DFT results

CuP2 [No. 14]; optB86b-vdW; a-axis lattice constant: 5.787 Å; b-axis length: 4.813 Å; unit cell dimension c: 7.514 Å; β: 112.67 deg; vs measured: a = 5.8, b = 4.806, c = 7.526 Å (X-ray diffraction, on the paper's own axes)
Eu3Sb4S9 [Pnma]; DFT-LDA; formation energy: -1.07 eV atom⁻¹